Computed values

PdAu2 (No. 12) was studied in vdW-DF3-opt1, where its density of states within about 0.2 eV of the Fermi energy equals 0.367 states/eV per atom. Within r2SCAN meta-GGA, MgLa2 (Cmcm) (+1% biaxial strain in the (001) plane, other dimensions held) (remark: without LO-TO splitting) is found to have a highest phonon wavenumber at q = 0 (without LO–TO splitting) of 195 cm⁻¹. Sc2Se3 (No. 71) (+1% uniaxial strain along [010]) was studied in DFT-LDA, where its volume per atom equals 23.1 A^3/atom. Within PBEsol+D3(BJ)-ATM, Al3GaPAsSb2 (No. 38) is found to have a wavenumber of the lowest-lying optical phonon at the Brillouin zone centre (negative if imaginary) of 47.06 cm⁻¹. Pt6CdAg3 (No. 6) was studied in mBEEF, where its density of states within about 0.2 eV of the Fermi energy equals 0.605 states/eV per atom. Within r2SCAN meta-GGA, BaSeWO6 (No. 143) is found to have a θD from elastic constants of 231.5 K. LaIr2B2N (I4/mmm) (-0.8% uniaxial strain along [001]) was studied in r²SCAN+rVV10+SOC, where its density of states within about 0.2 eV of the Fermi energy equals 0.175 states/eV per atom, its energy relative to the unstrained structure equals 0.622 meV per atom and its axial stress under uniaxial loading (tensile positive) equals -1.879 GPa. Co2In3 (No. 164) was studied in GGA-PBEsol (remark: without LO-TO splitting), where its highest phonon wavenumber at q = 0 (without LO–TO splitting) equals 230 cm⁻¹. Within GGA-PBEsol, LiSbSe2 (No. 166) is found to have a ΔHf of -0.64 eV per atom. Within PET-MAD-S 1.6 (machine-learned potential), SrMgAu2In2 (No. 164) is found to have a wavenumber of the lowest-lying optical phonon at the Brillouin zone centre (negative if imaginary) of 44.32 cm⁻¹. BaNi3Ag2 (No. 191) was studied in SCAN, where its density of states within about 0.2 eV of the Fermi energy equals 0.943 states/eV per atom. Within r2SCAN meta-GGA, Cs2TiF6 (No. 164) (remark: doubtful: two programs disagree under PBEsol; without LO-TO splitting) is found to have a highest phonon wavenumber at q = 0 (without LO–TO splitting) of 589 cm⁻¹. SiSe2 (I-42d) was studied in GGA-PBEsol (remark: without LO-TO splitting), where its highest phonon wavenumber at q = 0 (without LO–TO splitting) equals 443 cm⁻¹. Experiment gives SiSe2 (bulk chain structure of edge-sharing tetrahedra, Ibam) a highest zone-centre phonon of 515 cm⁻¹ (Raman). Within TASK, CsRbH2S2 (No. 6) (-0.75% biaxial strain in the (100) plane) is found to have a calculated lowest direct bandgap of 5.523 eV. Within LAK, NbRu2Pt (No. 123) is found to have a volume per atom of 15.5 A^3/atom. Within GGA-PBEsol, AlMoPt6 (No. 123) is found to have a ΔHf of -0.46 eV per atom. SnBi2Se2Te2 (No. 160) (+1.6% biaxial strain in the (0001) plane, other dimensions held) was studied in vdW-DF-cx, where its energy relative to the unstrained structure equals 5.045 meV per atom and its ⟨σ∥⟩ (tension positive) equals 1.477 GPa. Within r2SCAN meta-GGA, LiPtIn2 (No. 225) is found to have a lattice constant a of 6.543 Å, a density of 10.23 g/cc and an average nearest-neighbour interatomic distance of 2.833 Å. Ta2Ir (No. 140) was studied in HSEsol, where its calculated band gap equals 0.00 eV. CoAl2 (No. 123) was studied in PBEsol+DMFT, where its maximum long-time d-shell magnetic moment in the paramagnetic phase equals 0.098 Bohr magnetons, its largest instantaneous d-shell magnetic moment equals 1.319 Bohr magnetons and its effective mass enhancement equals 1.207. Within PET-OMat-S (machine-learned potential), In2GaAlP4 (No. 82) is found to have an alloy formation enthalpy from the I-42m parent compounds In3AlP4 and Ga3AlP4 of 2.070 meV per atom. YAlF6 (No. 225) (+3% biaxial strain in the (001) plane, other dimensions held) was studied in mBEEF, where its calculated band gap equals 7.56 eV. La2AsO2 (I4/mmm) (on the lattice of Y2AsO2) was studied in GGA-PBEsol, where its average nearest-neighbour interatomic distance equals 2.466 Å and its mean distance between the lanthanum site and the 4 closest atoms equals 2.272 Å. Hg2Mg2Se3Te (P-4m2) (+1.6% biaxial strain in the (100) plane) was studied in PET-MAD-S 1.6 (machine-learned potential), where its volume per atom equals 29.9 A^3/atom. Within r²SCANh, ZnB2O4 (No. 15) is found to have a calculated band gap of 6.21 eV. MgZrZn (No. 129) (+2.4% biaxial strain in the (001) plane) was studied in HSE12s, where its wavenumber of the lowest-lying optical phonon at the Brillouin zone centre (negative if imaginary) equals 91.20 cm⁻¹. Within r²SCAN+D3(BJ)-ATM, SrBiBO4 (No. 12) (remark: doubtful) is found to have a conduction-band effective mass of 0.79 m0. Ni6SnSb (No. 187) was studied in SevenNet-l3i5 (machine-learned potential), where its wavenumber of the lowest-lying optical phonon at the Brillouin zone centre (negative if imaginary) equals 87.05 cm⁻¹. Zr2AgAuZn2 (Amm2) was studied in HSE06 hybrid DFT, where its density of states within about 0.4 eV of the Fermi energy equals 0.468 states/eV per atom and its alloy formation enthalpy from the P-6m2 parent compounds ZrAgZn and ZrAuZn equals -0.386 meV per atom. Within GGA-PBEsol, NaAuAl2Se4 (No. 82) is found to have a conduction-band effective mass of 0.14 m0. HfTiZnIn (No. 99) (+2.4% biaxial strain in the (001) plane, other dimensions held) was studied in HSE06 hybrid DFT (remark: doubtful: differences from other cells or methods may come from unequal k-meshes, smearings or other settings; without LO-TO splitting), where its highest phonon wavenumber at q = 0 (without LO–TO splitting) equals 200 cm⁻¹. Ta3VWCr (Imm2) was studied in GGA-PBEsol, where its density of states within about 0.4 eV of the Fermi energy equals 1.067 states/eV per atom, its maximum zone-centre vibrational frequency of the computational cell equals 260.0 cm⁻¹ and its alloy formation enthalpy from the P4/mmm parent compounds Ta4WCr and V4WCr equals 35.23 meV per atom.